{"formula": "CdAlSbTe", "sg": "R3m", "xc": "HSEsol", "V/N [Å^3/atom]": 31.1}
{"formula": "Mn3Fe3P4O16", "sg": "P-1", "xc": "r2SCAN", "V/N [Å^3/atom]": 11.6}
{"formula": "Aurivillius-phase lead bismuth niobate", "sg": "Cmc2_1", "xc": "r2SCAN", "V/N [Å^3/atom]": 14.1, "measured": "volume 13.76 Å³/atom (diffraction)"}
{"formula": "InSb2S3", "sg": "P-3m1", "xc": "r2SCAN+rVV10", "V/N [Å^3/atom]": 25.3}
{"formula": "Ga2BaAs2", "sg": "P2_1/c", "xc": "r2SCAN+rVV10", "V/N [Å^3/atom]": 25.5, "measured": "volume 25.62 Å³/atom (200 K, diffraction)"}
{"formula": "Cs2GeS3", "sg": "Cmce", "xc": "r2SCAN+rVV10", "V/N [Å^3/atom]": 33.0}
{"formula": "O1-cobalt dioxide", "xc": "r2SCAN+U+rVV10", "V/N [Å^3/atom]": 9.8, "measured": "CoO2 (Cm): volume 10.12 Å³/atom (diffraction)"}
{"formula": "CrGaTeO6", "sg": "P4_2nm", "xc": "r2SCAN+U", "V/N [Å^3/atom]": 10.4}
{"formula": "Pd2Y3", "sg": "R-3", "xc": "r2SCAN", "V/N [Å^3/atom]": 24.5}
{"formula": "Cu6Pd12Sb", "sg": "R-3", "xc": "r2SCAN+rVV10", "V/N [Å^3/atom]": 14.0}
{"formula": "ZnYb2Se4", "sg": "Fd-3m", "xc": "r2SCAN", "V/N [Å^3/atom]": 26.1}
{"formula": "Ga5Mg2", "sg": "I4/mmm", "xc": "r2SCAN", "V/N [Å^3/atom]": 18.5}
{"formula": "Ta2Ba4O9", "sg": "C2/c", "xc": "HSE06", "V/N [Å^3/atom]": 16.7, "measured": "Ta2Ba4O9 (P63/m): volume 17.83 Å³/atom (diffraction)"}
{"formula": "Rh2SrGe2", "sg": "I4/mmm", "xc": "r2SCAN", "V/N [Å^3/atom]": 19.1}
{"formula": "CaSc4Ge3O13", "sg": "P63", "xc": "r2SCAN", "V/N [Å^3/atom]": 12.0}
{"formula": "3R-calcium disilicide", "sg": "R-3m", "xc": "optB86b-vdW", "V/N [Å^3/atom]": 22.1, "measured": "CaSi2 (P-3m1): volume 22.25 Å³/atom (diffraction)"}
{"formula": "La2SbI2", "sg": "P-3m1", "xc": "rev-vdW-DF2", "V/N [Å^3/atom]": 38.9}
{"formula": "V3MgO8", "sg": "P2_1/c", "xc": "r2SCAN+U", "V/N [Å^3/atom]": 12.4}
{"formula": "SrI4", "sg": "P-1", "xc": "r2SCAN", "V/N [Å^3/atom]": 45.1}
{"formula": "LuSbS3", "sg": "P2_1/m", "xc": "r2SCAN+D4", "V/N [Å^3/atom]": 24.6}
{"formula": "Cu2Sr", "sg": "P6/mmm", "xc": "optB86b-vdW", "V/N [Å^3/atom]": 21.8}
{"formula": "Na5P3O10·6H2O", "sg": "P-1", "xc": "r2SCAN+rVV10", "V/N [Å^3/atom]": 10.2}
{"formula": "cubic niobium nitride", "xc": "r2SCAN", "V/N [Å^3/atom]": 10.7, "measured": "volume 10.47 Å³/atom (diffraction)"}
{"formula": "Ag3SnTe3", "sg": "R-3", "xc": "r2SCAN", "V/N [Å^3/atom]": 33.1}